Computed values

Ti2CoPt2CuZn2 in P-4m2 was studied in r2SCAN meta-GGA, where its volume equals 13.9 Å³/atom.

Within r²SCAN+rVV10, KNaCe2Se4 in P2/m is found to have a volume of 29.5 Å³/atom.

Within r2SCAN meta-GGA, GaRh3 in Imm2, No. 44 is found to have a volume of 13.8 Å³/atom.

Within r2SCAN meta-GGA, AgAuGaZn in F-43m, No. 216 is found to have a volume of 16.1 Å³/atom.

AgAl3Ca2Zn4 in P-4m2, No. 115 was studied in r2SCAN meta-GGA, where its volume equals 19.5 Å³/atom.

Within r²SCAN+U, BaCoLaO6Ta in Cm, No. 8 is found to have a volume of 13.3 Å³/atom.

Within r2SCAN meta-GGA, Y3Pd7As4 in C2/m is found to have a volume of 17.8 Å³/atom.

Within r2SCAN meta-GGA, Y6RuCu5 in Cmmm is found to have a volume of 20.6 Å³/atom.

Within r2SCAN meta-GGA, La2Cr3O12 in Fddd is found to have a volume of 15.8 Å³/atom.

Within r²SCAN+rVV10, Ce3Rb3Se8Tl in R-3m, No. 166 is found to have a volume of 33.4 Å³/atom.

Within r2SCAN meta-GGA, Ge3InY4 in Pmm2, No. 25 is found to have a volume of 24.1 Å³/atom.

KMo2SbO8 in P-1 was studied in r2SCAN meta-GGA, where its volume equals 15.5 Å³/atom.

Nb2O7U in Cmcm, No. 63 was studied in r²SCAN+U, where its volume equals 13.1 Å³/atom. As measured, it has a volume of 12.96 Å³/atom (diffraction).

CsMo3Te3 in P63/m, No. 176 was studied in r²SCAN+rVV10, where its volume equals 29.2 Å³/atom.

Within r2SCAN meta-GGA, F12HfNa6 in P-1, No. 2 is found to have a volume of 13.9 Å³/atom.

Within r2SCAN meta-GGA, CdZn2(BO3)2 in P1 is found to have a volume of 11.1 Å³/atom.

AgCCa2Rh in P4/mmm, No. 123 was studied in r2SCAN meta-GGA, where its volume equals 20.2 Å³/atom.

Within r²SCAN+rVV10, AsCsHTl in P3m1, No. 156 is found to have a volume of 31.0 Å³/atom.

Within r²SCAN+U+rVV10, F2TlV in R-3m, No. 166 is found to have a volume of 18.6 Å³/atom.

Within r2SCAN meta-GGA, NiPt2Zn8 in Immm, No. 71 is found to have a volume of 14.1 Å³/atom.

Sb5Ti11 in I422, No. 97 was studied in r2SCAN meta-GGA, where its volume equals 18.4 Å³/atom.

Cl12NNbP2 in C2/c, No. 15 was studied in r²SCAN+rVV10, where its volume equals 25.5 Å³/atom.

BaPbGeO4 in P212121 was studied in r2SCAN meta-GGA, where its volume equals 17.5 Å³/atom.

Within r²SCAN+rVV10, AgBaPmTe3 in Cmcm, No. 63 is found to have a volume of 32.9 Å³/atom.

AuPt8 in Immm, No. 71 was studied in r2SCAN meta-GGA, where its volume equals 15.5 Å³/atom.

Au2OSc4 in I4/mmm, No. 139 was studied in r2SCAN meta-GGA, where its volume equals 18.5 Å³/atom.

Bi2OSr4 in P21/m, No. 11 was studied in r²SCAN+rVV10, where its volume equals 33.9 Å³/atom.

Within r2SCAN meta-GGA, AgSnTh in P63/mmc, No. 194 is found to have a volume of 25.4 Å³/atom.

Within r²SCAN+U, CdCuF4 in I4/mcm, No. 140 is found to have a volume of 12.2 Å³/atom. In experiments on it, the volume is 12.21 Å³/atom (293 K, diffraction).

Within r2SCAN meta-GGA, Ir2MoNi in Pmmn, No. 59 is found to have a volume of 13.6 Å³/atom.

MnRu2Sn in Fm-3m, No. 225 was studied in r2SCAN meta-GGA, where its volume equals 14.9 Å³/atom.

Bi7In12Sn in R-3, No. 148 was studied in r²SCAN+rVV10, where its volume equals 28.6 Å³/atom.